Simulation summary

compound & symmetry & case & expt. & method & remark & result \\
\hline
FeNi2Pt & P42/mmc & (113) surface & - & r²SCAN & - & vacuum work function 4.79 eV \\
W₃O₆(P₂O₇) & P6̄2m, #189 & - & W3O6(P2O7) (Pnma): volume = 13.77 Å³/atom (diffraction) & r2SCAN+rVV10 & - & mean atomic volume 14.0 Å^3/atom \\
HgCd₃Se₄ & Pmn2₁, #31 & - & - & r2SCAN+rVV10 & - & bulk modulus 54 GPa \\
YAu & Cmcm, #63 & - & - & G₀W₀@r2SCAN & - & τe at 2 eV (G₀W₀) 3.9 fs; G0W0 electron inelastic mean free path at 2 eV 1.6 nm; G0W0 electron inelastic mean free path at 5 eV 0.4 nm; quasihole lifetime at 2 eV from one-shot GW 2.2 fs; hole λ_inel (2 eV, G₀W₀) 1.5 nm \\
Tl₂HgS₄ & P2₁2₁2₁, #19 & - & - & HSE06 & - & calculated Eg 1.27 eV \\
CuIn₇Se₁₀ & P1, #1 & - & - & HSE06 & - & calculated Eg 1.40 eV \\
AgZn3 & Pnma & - & - & r²SCAN & - & fully quasi-harmonic mean linear thermal expansivity at T = 300 K computed with r2SCAN 28.9 ppm/K; proportion of the positive part of the thermal expansion coefficient α at 300 K cancelled by phonons with Grüneisen parameter γ < 0, from the r2SCAN functional 0.00 %; product of the modulus of elasticity E and the squared mean coefficient of linear thermal expansion at 300 K from r²SCAN 55.2 J/(m³ K²) \\
TaMo & Imma, #74 & - & - & r²SCAN & - & bulk modulus 239 GPa \\
NiPd3O4 & Pnnm & - & - & r2SCAN+U & - & volumetric mass density 7.59 g/cc; E_hull (compound itself excluded from the hull) 32 meV per atom \\
HfAuSn & F4̄3m, #216 & (110) face & - & r²SCAN & - & γ_surf 0.78 J/m^2 \\
In2C3Te3 & P3m1 & temperature: 300 & - & Boltzmann equation in r2SCAN+rVV10 & - & average phonon linewidth-to-frequency ratio at 300 K from the Boltzmann transport equation with r2SCAN 2.81 %; fraction of the phonon thermal conductivity carried by interband tunneling at 300 K (r2SCAN BTE) 1.48 % \\
MgSb₂ & I4₁22, #98 & - & - & r2SCANh & - & mean atomic volume 31.1 Å^3/atom \\
Fe₄B₆O₁₃ & Cm, #8 & - & - & r2SCAN+U & - & volumetric mass density 3.13 g/cc; E_hull (compound itself excluded from the hull) 96 meV per atom \\
Al₂SnO₅ & Cmcm, #63 & - & - & r²SCAN & - & G 86 GPa; elastic modulus (E) 223 GPa \\
HfSnO₄ & Pmmm, #47 & - & - & HSE06 & - & calculated smallest direct gap 3.80 eV \\
Ag₂CdSiTe₄ & I4̄, #82 & - & - & r2SCAN+rVV10 & - & LTC in the direction of easiest heat flow at 300 K from the phonon Boltzmann equation at the r2SCAN level 0.77 W/(m·K) \\
Ni₇Fe₂S₈ & R3̄m, #166 & - & - & r²SCAN & - & volumetric mass density 5.00 g/cc; cohesive energy (E_coh) 4.33 eV/atom; density of states at the Fermi level 0.295 per eV per atom \\
K3Sb7O9S3 & P63 & - & - & r²SCAN & - & mean atomic volume 23.2 Å^3/atom \\
ZrRhSn & Cm, #8 & - & - & r²SCAN & - & volumetric mass density 8.47 g/cc; E_hull (compound itself excluded from the hull) -29 meV per atom; cohesive energy (E_coh) 5.63 eV/atom \\
AlGeBO5 & Pnnm & - & - & TASK & - & calculated direct–fundamental bandgap difference (TASK) 0.00 eV \\
Cu₃OF₄ & C2/c, #15 & temperature: 300 & - & Boltzmann equation in the hybrid HSE06 & - & avg. phonon linewidth/frequency (300 K, BTE, HSE06) 2.78 %; off-diagonal share of the lattice thermal conductivity at 300 K in an HSE06 BTE calculation 11.20 % \\
Cu₆HfTaTe₇I & R3m, #160 & temperature: 300 & - & Boltzmann equation in r2SCAN+rVV10 & - & directionally averaged lattice thermal conductivity κL at 300 K from the r2SCAN phonon BTE 1.52 W/(m·K); lowest principal lattice thermal conductivity at 300 K from the phonon Boltzmann equation with r2SCAN force constants 1.36 W/(m·K); κL anisotropy (max/min) at 300 K from the r²SCAN phonon BTE 1.37; average phonon linewidth-to-frequency ratio at 300 K from the Boltzmann transport equation with r2SCAN 3.61 %; fraction of the phonon thermal conductivity carried by interband tunneling at 300 K (r2SCAN BTE) 5.82 % \\
Sc₂Fe₃Ga₄ & Fmmm, #69 & - & - & PBEsol & - & average phonon-limited current spin polarization 47 %; largest phonon-limited transport spin polarisation along any direction 70 %; unsigned mean current spin polarisation with phonon scattering alone 47 %; phonon contribution to the resistivity at T = 300 K along the best-conducting axis 28.19 μΩ cm \\
ZnSnN₂ & P4̄m2, #115 & (001) face, another cut & - & r²SCAN & may be polar & γ_surf 1.44 J/m^2 \\